Computed values

Calculations on the (0001) surface plane of beta-tin nitride (6.9 Å thick) with PBE yield a surface formation energy of 1.5 J/m^2.
With PET-OMat-S+D3(BJ) (machine-learned potential), we obtain for S1 Sb6 Te8 (#12) a V/N of 31 Å³ per atom.
In experiments on TiS2 (P-3m1), the band gap is 1.0 eV (film, 1 layer, ARPES). Calculations on a sheet of titanium disulfide (#164) (thickness 1 layer) with PBE yield a calculated VBM–CBM gap of 0.0 eV.
Calculations on wurtzite GeC (P63mc) with PBEsol yield a V/N of 12 Å³ per atom.
With MACE-MPA-0 (machine-learned potential), we obtain for Pd2GeSi (Pmn21) a V/N of 16 Å³ per atom.
With PET-MAD-S 1.6+D3(BJ) (machine-learned potential), we obtain for the point defect Ti(Hf)^0 in hafnium titanate (#119) ((001) biaxial strain ε = -1.6%, 30-atom cell, relative to the pure elements) a formation energy E_f of 1.1 eV.
Calculations on Bi substituting for Se (site 2 of 3) in Cd4SSe3 (P3m1) (1 in 12) with r²SCAN yield an a of 4.300 Å, a lattice parameter c of 14.23 Å, a mean dopant–neighbour distance over the 4 closest atoms of 2.826 Å and a ΔV/V (per-atom volumes) of 1.603 %.
In the lab, MgF2 (P42/mnm) shows a band gap of 12.2 eV. Calculations on rutile magnesium fluoride (#136) with GLLB-SC yield a calculated minimum direct energy gap of 12.68 eV.
Calculations on rock-salt AlAs (Fm-3m) with LDA yield an electronic DOS in a window of about ±0.4 eV centered on the Fermi energy of 0.380 states/eV per atom.
With PBEsol, we obtain for the (10-11) surface plane of GST124 (#166) (3.7 Å thick) an electronic DOS in a window of about ±0.2 eV centered on the Fermi energy of 0.508 states/eV per atom.
Calculations on the (10-10) surface plane of C3 Hf1 Ta2 (#164) (5.5 Å thick) with MACE-MPA-0 (machine-learned potential) yield a surface formation energy of 3.4 J/m^2.
With PBEsol, we obtain for the point defect Vac(Al)^0 (site 2 of 3) in Al3 O6 Sc1 (#8) (supercell size: 30 atoms, reference: pure elements) a formation energy E_f of 11.5 eV.